Simulation summary

rhombohedral Sb (R-3m), (11-20)-plane biaxial strain: -1% / SevenNet-l3i5 (machine-learned potential) (remark: without LO-TO splitting) / highest zone-center phonon frequency 148 cm-1; vs measured: unstrained Sb (R-3m): highest zone-centre phonon = 150.8 cm⁻¹ (single crystal, 290 K, femtosecond pump-probe reflectivity)
monoclinic K3PSe3S (Cm) / r2SCAN meta-GGA (remark: without LO-TO splitting) / highest zone-center phonon frequency 548 cm-1
9R perovskite BaSiO3, under uniaxial strain of -1.5% in the [1-100] direction / r2SCAN meta-GGA (remark: without LO-TO splitting) / highest zone-center phonon frequency 806 cm-1
fergusonite LuNbO4 (C2/c), +2% biaxial strain in the (001) plane / HSE06 hybrid DFT (remark: without LO-TO splitting) / highest zone-center phonon frequency 822 cm-1
SrSiF6 (Fm-3m) / DFT (PBEsol) (remark: without LO-TO splitting) / highest zone-center phonon frequency 708 cm-1
monoclinic Sr2PdPtP2 (Pc) / MACE-MPA-0 (machine-learned potential) (remark: without LO-TO splitting) / highest zone-center phonon frequency 276 cm-1
hexagonal Au3InSb (P-6m2) / HSE06 hybrid DFT (remark: without LO-TO splitting) / highest zone-center phonon frequency 134 cm-1
galena (PbS) (Fm-3m), (111)-plane biaxial strain: +2% / DFT (PBEsol) (remark: without LO-TO splitting) / highest zone-center phonon frequency 76 cm-1; vs measured: unstrained PbS (Fm-3m): highest zone-centre phonon = 65.04 cm⁻¹ (300 K, zone-centre TO phonon)